Calculated properties

In2Al5P3As4 (space group R3m, rhombohedral) (2 GPa) was studied in EV93, where its computed energy gap equals 1.25 eV. CdZnSSe (space group P6_3mc, hexagonal) (+2% (10-10) biaxial strain, out-of-plane dimension fixed) was studied in r2SCAN0, where its computed energy gap equals 2.95 eV. In experiments on Cd0.5Zn0.5S0.5Se0.5 (wurtzite, P63mc), the band gap is 2.45 eV (film, 300 K, optical transmission). Ba4AlInSn2Bi2 (space group Pm) was studied in DFT-r2SCAN, where its computed energy gap equals 0.00 eV. Within PBE0-1/3, Cd3HgTe4 (space group Pc, monoclinic) is found to have a computed energy gap of 2.17 eV. In the lab, Cd0.75Hg0.25Te (alloy, F-43m) shows an optical gap of 1.15 eV (film, electrodeposited as x = 0.72, annealed at 300 C with Hg loss, optical absorption). SiGe4 (space group R-3m, rhombohedral) was studied in DFT-r2SCAN, where its computed energy gap equals 0.52 eV. In experiments on Ge0.8Si0.2 (alloy, Fd-3m), the band gap is 0.86 eV (single crystal). fcc argon (4 GPa) was studied in r2SCAN+D3(BJ), where its computed energy gap equals 10.18 eV. In experiments on Ar (solid, Fm-3m) at ambient pressure, the band gap is 14.3 eV (solid, not at room temperature). Within TASK, Cd2GeSiN4 (space group I-42m, tetragonal) is found to have a computed energy gap of 1.27 eV. Within PBE0, Ga4BPAs4 (space group Imm2, orthorhombic) (biaxially strained by +2% in the (100) plane) is found to have a computed energy gap of 1.63 eV. Within r2SCAN+rVV10+SOC, TiSn2S6 (space group R-3, rhombohedral) is found to have a computed energy gap of 0.30 eV. Within MS2, CaLa2ZrO6 (space group R-3) is found to have a computed energy gap of 4.61 eV. PdCo2Pt5Ni2 (space group P2/m) (-2% uniaxial strain along [100]) was studied in DFT-HSE06, where its computed energy gap equals 0.00 eV. Pt3PdCo4 (space group P4mm) was studied in DFT-PBEsol, where its computed energy gap equals 0.00 eV. Within HSEsol, Mn5FePt2Ni8 (space group P-1, triclinic) (biaxially strained by -3% in the (001) plane) is found to have a computed energy gap of 0.00 eV. Within DFT-HSE06, RbK5As2 (space group P3m1, trigonal) is found to have a computed energy gap of 0.66 eV. 3R-moly disulfide (space group R3m, rhombohedral) ([11-20], [0001] shear strain component = +6.75%) was studied in TASK, where its computed energy gap equals 1.24 eV. HfMo6P4 (space group P-6m2, hexagonal) (3 GPa) was studied in DFT-HSE06, where its computed energy gap equals 0.00 eV. W2NbAl5 (space group I4/mmm, tetragonal) (in the Ti2NbAl5 lattice) was studied in DFT-HSE06, where its computed energy gap equals 0.00 eV. Within MVS, LaLiGa (space group P6_3/mmc, hexagonal) is found to have a computed energy gap of 0.00 eV. Within evGW@r2SCAN, In3GaPAs3 (space group Cm, monoclinic) (biaxially strained by -1% in the (001) plane) is found to have a computed energy gap of 0.72 eV. NbVRu3Ge2 (space group R3m) was studied in DFT-r2SCAN (remark: doubtful: the gap is so narrow that the bands may be crossed or inverted), where its computed energy gap equals 0.05 eV. Within DFT-HSE06, cubic perovskite BaFeO3 (+2.4% uniaxial deformation along [001]) is found to have a computed energy gap of 0.00 eV. Within DFT-HSE06, Ba3SrTaNbO9 (space group P3m1, trigonal) is found to have a computed energy gap of 4.74 eV. Within DFT-HSE06, Pt2NiCoAl6 (space group P3m1, trigonal) is found to have a computed energy gap of 0.00 eV. Within rVV10, C16H8F6O6S2 (space group P-1, triclinic) (1 GPa) is found to have a computed energy gap of 1.75 eV. Within optPBE-vdW, TlPbIBr2 (space group Cmc21) (on the lattice of CsPbIBr2) is found to have a computed energy gap of 2.61 eV. CaMgSn2Al (space group I-4m2, tetragonal) was studied in optB88-vdW, where its computed energy gap equals 0.00 eV. Co (cobalt metal) (space group R-3m, rhombohedral) was studied in BEEF-vdW, where its computed energy gap equals 0.00 eV. Measurements on Co (P63/mmc) find a band gap of 0 eV (a metal, no gap). Fe2Ir4Pt3 (space group C2/m, monoclinic) (in the Fe2Ir4Ni3 lattice) was studied in DFT-r2SCAN, where its computed energy gap equals 0.00 eV. Within revPBE0, RbYIn2Br6 (space group R3, rhombohedral) (biaxially strained by -0.8% in the (10-10) plane) is found to have a computed energy gap of 4.87 eV. Nb2RuIrO8 (space group Imm2, orthorhombic) was studied in MS1, where its computed energy gap equals 0.24 eV. Within evGW0@PBEsol, BeCN2 (space group I-42d) is found to have a computed energy gap of 7.04 eV. Pd2NiSi4 (space group C2/m) (+0.8% uniaxial strain along [100]) was studied in DFT-HSE06, where its computed energy gap equals 0.00 eV.